Cs4BiNbBr4Cl8 [C2/m] by MACE-MPA-0 (machine-learned potential) => V/N 41 Å³/atom
AlGaInAs3 [Pm, No. 6] by DFT-r2SCAN => V/N 25 Å³/atom
Ca2SrF6 [P-3m1, No. 164] by PET-MAD-S 1.6 (machine-learned potential) => V/N 14 Å³/atom
Nb3ZrB8 [P6/mmm, No. 191] by DFT-r2SCAN => V/N 9 Å³/atom
Ag3AsO4 [P-43n, No. 218] by DFT-PBE => V/N 15 Å³/atom [measured: volume 14.31 Å³/atom (diffraction)]
Co3RuSi8 [Cmmm, No. 65] by MACE-MPA-0 (machine-learned potential) => V/N 13 Å³/atom
Ag4Br3Cl [Pm-3m, No. 221] by DFT (LDA) => V/N 22 Å³/atom
RbCsBrI [I4/mmm, No. 139] by revPBE => V/N 48 Å³/atom